First-principles data

HSEsol gives alpha-Mg2SiO4 a calculated least direct gap of 6.71 eV. In experiments on it, the band gap is 8.8 eV (forsterite, 298 K, approximate value). HSE gives C15 HfMo2 a volume of 17.6 Å³ per atom. In the lab, HfMo2 (Fd-3m) shows a volume of 17.90 Å³/atom (diffraction). HSE gives K2ReH9 (P-62m) (geometry: r2SCAN) a calculated least direct gap of 6.52 eV. HSEsol predicts that pyrite-type NiS2 has an energy of formation of -0.65 eV per atom. In the lab, NiS2 (Pa-3) shows a formation enthalpy of -130 kJ/mol. revTPSS predicts that stannite Cu2ZnGeSe4 (I-42m) has a volume of 21.8 Å³ per atom. Experimentally, it has a volume of 21.73 Å³/atom (diffraction). r2SCAN+rVV10, corrected for spin-orbit coupling predicts that Cs2ZnGe3Te8 (P212121) has a calculated band gap of 0.66 eV. Experimentally, it has a band gap of 1.07 eV (orthorhombic). PBE+U predicts that NbFeSb (F-43m) has a bulk modulus of 168 GPa. r2SCANh gives Na2SrGeS4 (R3c) a calculated least direct gap of 3.87 eV. As measured, Na2SrGeS4 (R3c) has a band gap of 3.8 eV (powder, optical absorption edge).